| Compound | Symmetry | System | Method | Remark | Result | measured |
|---|---|---|---|---|---|---|
| Ta₂Nb₂Re₃(107) surface | I4/mmm | - | DFT-PBEsol | - | vacuum work function 4.73 eV | - |
| monoclinic sodium nickelate | - | - | DFT-r2SCAN | the magnetic order is undecided | maximum atomic magnetic moment μ_max 0.83 Bohr magnetons; net magnetization 0.30 T; min(E_non-FM) − EFM 0.0 meV per magnetic atom | ordered moment = 1 μB (monoclinic Jahn-Teller distorted layered structure, powder, for Ni, neutron diffraction) |
| αII-vanadium oxyphosphate | - | - | r2SCAN+U | - | net magnetization 0.00 Bohr magnetons per atom | - |
| Ca₃AgSn₃ | C2/m | - | G0W0 from r2SCAN | - | excited-electron lifetime at 2 eV from one-shot GW 7.3 fs; electron IMFP at 2 eV (G0W0) 1.8 nm; electron IMFP at 5 eV (G0W0) 0.4 nm; G0W0 hole lifetime at 2 eV 4.0 fs; hot-hole inelastic mean free path λh at 2 eV from one-shot GW 1.5 nm | - |
| SrCaTa₂O₄N₂ | P2₁ | - | DFT-HSE06 | - | net magnetization 0.00 Bohr magnetons per atom | - |
| Y3PN4 | R3m | - | TASK | - | computed energy difference ΔEg between the smallest direct and fundamental band gaps in TASK 0.59 eV | - |
| Sc₂TaC₂N | P-3m1 | gap: HSE06, wavelength: 248, period: 100, width: 30, height: 150 | Meep, on r2SCAN | - | wire-grid polarisation extinction ratio for 248 nm light 49.8 dB; optical transmission through the wire-grid polarizer (WGP) at 248 nm 40 % | - |
| HfSnN₂ | R-3m | - | r2SCAN+rVV10 | - | modulus of rigidity (G) 78 GPa; elastic modulus (E) 202 GPa | - |